antifluorite Mg2Si, (110) biaxial strain, ε = -1%; PET-OMAD-S (machine-learned potential); volume per atom: 21 Å³ per atom; vs expt.: unstrained Mg2Si (Fm-3m): volume = 21.34 Å³/atom (diffraction)
wurtzite ZnO, under an applied pressure of 5 GPa; DFT-PBE; volume per atom: 12 Å³ per atom; vs expt.: ZnO (P63mc) at ambient pressure: volume = 11.80 Å³/atom (diffraction)
trigonal beryllium zinc sulfide BeZnS2 (P3m1); SevenNet-0 (machine-learned potential); volume per atom: 17 Å³ per atom
icosahedral boron arsenide (B6As); DFT-PBEsol; volume per atom: 9 Å³ per atom
cubic AlGa2 intermetallic (Fm-3m); DFT-PBEsol; volume per atom: 19 Å³ per atom
GaB2N2P (I-4m2), +1.2% biaxial strain in the (001) plane; DFT-r2SCAN; volume per atom: 10 Å³ per atom
orthorhombic PbSi3O8 (Immm); DFT-r2SCAN; volume per atom: 9 Å³ per atom
wurtzite InN, under an applied pressure of 5 GPa; PBEsol+D3(BJ); volume per atom: 15 Å³ per atom; vs expt.: InN (P63mc) at ambient pressure: volume = 15.39 Å³/atom (diffraction)
ZnAl2O4 spinel (Fd-3m); DFT-PBEsol; volume per atom: 9 Å³ per atom; vs expt.: volume = 9.44 Å³/atom (diffraction)
hexagonal SrZn5 intermetallic (P6/mmm); optB88-vdW; volume per atom: 18 Å³ per atom; vs expt.: SrZn5 (Pnma): volume = 19.59 Å³/atom (diffraction)
rhombohedral ScAu intermetallic (R-3m); DFT-PBEsol; volume per atom: 19 Å³ per atom; vs expt.: ScAu (Pm-3m): volume = 19.14 Å³/atom (diffraction)
orthorhombic hafnium titanium nitride HfTiN (Pmn21); BLYP; volume per atom: 14 Å³ per atom
trigonal B3AlP4 (P3m1); DFT-PBEsol; volume per atom: 13 Å³ per atom
tetragonal potassium palladium chloride K2PdCl4 (P4/mmm); PET-MAD-S 1.6 (machine-learned potential); volume per atom: 29 Å³ per atom; vs expt.: volume = 28.77 Å³/atom (diffraction)
hcp Re (P63/mmc), under an applied pressure of 4 GPa; PET-OMAD-S (machine-learned potential); volume per atom: 14 Å³ per atom; vs expt.: Re (P63/mmc) at ambient pressure: volume = 14.71 Å³/atom (diffraction)
bcc Ag; SCC-DFTB (tight binding); volume per atom: 19 Å³ per atom; vs expt.: Ag (Fm-3m): volume = 17.05 Å³/atom (293 K, diffraction)